Simulation summary

formula & symmetry & case & expt. & method & remark & highest zone-center phonon [cm⁻¹] \\
\hline
LiSb3O4Cl2 & Amm2 & +1% (100) biaxial strain & - & PBE0 & without LO-TO splitting & 586 \\
Co3Zn & P4/mmm & - & - & PBEsol & without LO-TO splitting & 278 \\
Hf2Nb3N4 & P-3m1 & - & - & PBEsol & without LO-TO splitting & 560 \\
SrCa2F6 & P-31m & +1.6% (0001) biaxial strain & - & PET-OMat-S (machine-learned potential) & without LO-TO splitting & 369 \\
Co4CuAgAl2 & Cmmm & - & - & HSE06 & without LO-TO splitting & 303 \\
LiH & R3m & -3% (0001) biaxial strain & unstrained LiH (Fm-3m): highest zone-centre phonon = 592 cm⁻¹ (zone-centre TO phonon) & PBEsol & without LO-TO splitting & 1165 \\
ZrTiNb4Mo6 & C2/m & - & - & PET-OMat-S (machine-learned potential) & without LO-TO splitting & 245 \\
hexagonal-diamond Ge & P63/mmc & +3% shear strain between [0001] and [11-20] & unstrained Ge (4-layer polytype, P63/mmc): highest zone-centre phonon = 299 cm⁻¹ (powder, Raman) & LDA & without LO-TO splitting & 291 \\
AgRu7 & P4/mmm & - & - & HSE12 & without LO-TO splitting & 252 \\
CsBrF6 & R-3m & +2.25% (11-20) biaxial strain & unstrained CsBrF6 (R-3): highest zone-centre phonon = 562 cm⁻¹ (powder, Raman) & SG4 & without LO-TO splitting & 548 \\
CdAsS2Br & C2/m & - & - & PBEsol & without LO-TO splitting & 351 \\
Be2HgZnSe4 & Cm & - & - & SevenNet-l3i5 (machine-learned potential) & without LO-TO splitting & 471 \\
YNiB2 & Amm2 & - & - & HSE06 & without LO-TO splitting & 1038 \\
BeO & P63/m & at 4.5 GPa & BeO (bromellite, P63mc) at ambient pressure: highest zone-centre phonon = 1097 cm⁻¹ (Raman) & PBEsol & without LO-TO splitting & 1074 \\
Sb2S5 & C2/c & - & - & HSE06 & without LO-TO splitting & 373 \\
MgHfPtZn & F-43m & - & - & LDA & without LO-TO splitting & 277 \\